DFT results

Sc2Zr4GaC4Br in P63/mmc by r2SCAN meta-GGA -> volume 16 Å³ per atom
NaMgPt6Ag2B2 in P6/mmm by r2SCAN meta-GGA -> volume 16 Å³ per atom
NaLaTi2O6 in R32 by r2SCAN meta-GGA -> volume 12 Å³ per atom
Cu16HgIn8Al8S31 in P1 by r2SCANh -> volume 20 Å³ per atom
CdAl4As2S4 in C222 by r2SCAN+rVV10 -> volume 23 Å³ per atom
SbB3O6 in Cmc21 by r2SCAN meta-GGA -> volume 13 Å³ per atom
MgPd2Pb in I4/mmm by r2SCAN meta-GGA -> volume 18 Å³ per atom
double perovskite barium magnesium tungstate in Fm-3m by HSE06 hybrid DFT -> volume 13 Å³ per atom [experiment: volume 13.32 Å³/atom (diffraction)]
CsSc4SnO2Te2 in P4/mmm by r2SCAN meta-GGA -> volume 24 Å³ per atom
MoGa6Al7Sb6As7Se in P1 by r2SCAN+rVV10 -> volume 26 Å³ per atom
KGe3Si2 in C2/m by r2SCAN meta-GGA -> volume 22 Å³ per atom
Zr3Ta2Ga3C in P63/mcm by r2SCAN meta-GGA -> volume 17 Å³ per atom
Sc3InB4Sb2 in P-3m1 by r2SCAN meta-GGA -> volume 16 Å³ per atom
Rb2CuAlAs2 in Ibam by r2SCAN+rVV10 -> volume 25 Å³ per atom
spinel GaV2O4 by r2SCAN meta-GGA -> volume 10 Å³ per atom
Fe3Ga2 in R-3m by r2SCAN meta-GGA -> volume 14 Å³ per atom
TiV2C2 in Immm by r2SCAN meta-GGA -> volume 11 Å³ per atom
NaPb14GdS16 in I4/mmm by r2SCAN+rVV10 -> volume 26 Å³ per atom
Cs4Mg3Cd3Te8 in I222 by r2SCAN+rVV10 -> volume 38 Å³ per atom
NiTi11O24 in Immm by r2SCANh -> volume 10 Å³ per atom
Mn2Ni5Al in P4/mmm by r2SCAN meta-GGA -> volume 12 Å³ per atom
Li2CoO2 in P-3m1 by r2SCAN+U+rVV10 -> volume 8 Å³ per atom
Cu11O12 in C2/m by r2SCANh -> volume 11 Å³ per atom
Sn3Ta7O20 in Cc by r2SCAN meta-GGA -> volume 13 Å³ per atom